Computed values

Calculations on orthorhombic Ti$_2$TaVS$_8$ (Cmm2) (+1.5% isotropic strain within the (100) plane) with r2SCAN yield an electronic DOS in a window of about ±0.4 eV centered on the Fermi energy of 0.369 states/eV per atom, a DOS spin polarization near E$_F$ of 69.90 % and a largest local spin magnetic moment μ$_{spin}$ of 1.479 Bohr magnetons.
Calculations on hexagonal CrAl$_5$ (P6$_3$22) (-0.75% isotropic strain within the (0001) plane) with PBE yield an electronic DOS in a window of about ±0.4 eV centered on the Fermi energy of 0.310 states/eV per atom, an elastic strain energy of 1.376 meV atom⁻¹ and an average in-plane stress (tensile positive) of -1.950 GPa.
Calculations on hexagonal WMo$_3$N$_4$ (P6$_3$mc) (under an applied pressure of 5 GPa) with r2SCAN yield an electronic DOS in a window of about ±0.4 eV centered on the Fermi energy of 0.375 states/eV per atom.
With AM05, we obtain for tetragonal Na$_2$Mn$_2$PAs (P4mm) (NM calculation) an electronic DOS in a window of about ±0.4 eV centered on the Fermi energy of 0.958 states/eV per atom.
Calculations on monoclinic ZrAl$_5$C$_6$ (C2/m) with PBE yield an electronic DOS in a window of about ±0.4 eV centered on the Fermi energy of 0.528 states/eV per atom.
Calculations on orthorhombic trinickel boride (Pnma) (under an applied pressure of 3 GPa) with WC yield an electronic DOS in a window of about ±0.4 eV centered on the Fermi energy of 0.883 states/eV per atom.
In the lab, NiO (Fm-3m) shows a shear modulus of 90.77 GPa (single crystal, 298 K) and a Young's modulus of 231.9 GPa (single crystal, 298 K). Calculations on tetragonal nickel monoxide (P4/nmm) with rev-vdW-DF2 yield an electronic DOS in a window of about ±0.4 eV centered on the Fermi energy of 0.864 states/eV per atom, a Hill-averaged shear modulus G$_H$ of 33.73 GPa, a Young's modulus E in the Hill approximation of 91.04 GPa, an elastic tensor component C$_{11}$ of 431.3 GPa, an elastic tensor component C$_{12}$ of 122.6 GPa and an elastic tensor component C$_{13}$ of 42.12 GPa.
With PBE, we obtain for orthorhombic AuPdAl$_4$ (Cccm) (remark: doubtful: the average over energy may be far from the value at the Fermi level itself, and can even change the other way) an electronic DOS in a window of about ±0.4 eV centered on the Fermi energy of 0.377 states/eV per atom.